DFT results

According to r2SCAN+rVV10, Mg2Cd2TeSe3 [P-4m2] has a shear modulus G of 15 GPa and a Young's modulus E of 41 GPa.
At the r2SCAN+rVV10 level, Sc2AgTl [Fm-3m] shows a ΔH_f of -0.4 eV/atom.
According to r2SCAN+U, LiNi2H3P4O14 [Cc] has a shear modulus G of 41 GPa and a Young's modulus E of 101 GPa.
At the r2SCAN+rVV10 level, the (011) surface of PbGa2Te2Se2 [Cccm] shows a γ_surf of 0.3 J/m².
According to r2SCAN+rVV10, InNiSb [F-43m, No. 216] has an incompressibility of 99 GPa.
At the r2SCAN+rVV10 level, Br₃InSn [R3c, No. 161] shows a calculated VBM–CBM gap of 2.8 eV.
At the r2SCAN+rVV10 level, Be4Te3Se [P-4m2] shows a lattice thermal conductivity along the a axis at 300 K from the Boltzmann transport equation with r2SCAN of 46.95 W/(m·K), a component of the lattice thermal conductivity tensor along b at 300 K (DFT-r2SCAN, BTE) of 46.95 W/(m·K), a lattice thermal conductivity along the c axis at 300 K (BTE, r2SCAN) of 33.18 W/(m·K), a Λ_50 at 300 K (phonon BTE, r2SCAN) of 125.4 nm, a r2SCAN-BTE orientationally averaged lattice thermal conductivity at 300 K in the isotopically pure limit of 59.90 W/(m·K) and a four-phonon scattering rate of heat-carrying phonons normalized to their total rate at 300 K (Boltzmann equation, r2SCAN functional) of 6.7 %.
According to r2SCAN+rVV10, from the optical spectrum, Bi₂SbZr₃ [Cmcm, No. 63] has a free-carrier plasma frequency ω_p of 2.33 eV.
At the rev-vdW-DF2 level, HfTe₃ [P2₁/m, No. 11] shows a net spin moment of 0.0 μB per atom.
At the r2SCAN level, C₃V₂Zr₂ [C2/m, No. 12] shows a ξ_clean (r²SCAN) of 736 nm, a clean-limit London penetration depth (r2SCAN) of 82 nm, a λ_ep⟨(ħω)²⟩ with the r²SCAN functional of 615 meV² and an ω_log (r2SCAN) of 26.2 meV.
When Ba2NiO6W (Fm-3m) is measured, the highest zone-centre phonon is 816 cm⁻¹ (powder, Raman). At the r2SCAN+U level, double perovskite Ba₂NiO₆W (remark: without LO-TO splitting) shows an ω_max(Γ) of 814 cm-1.
At the AMSET without the carriers' screening of phonons (r2SCAN's bands fitted to HSE06's, with spin-orbit coupling) level, ordered Bi₂Te₁.₅Se₁.₅ [R3m, No. 160] (temperature: 600, bands: hse06, carriers: holes, doping: 19) shows a S (AMSET, p = 10¹⁹ cm⁻³, T = 600 K) of 128 uV/K, a peak thermoelectric power factor (PF) for holes calculated with AMSET at 600 K of 7.8 μW/(cm K²), a p-type PF_max (AMSET, best axis, 600 K) of 9.7 μW/(cm K²), an AMSET p-type PF_best/PF_worst at 600 K and the optimal doping for the best axis of 2.4 and a peak p-type ZT at 600 K with an assumed lattice thermal conductivity of 0.36.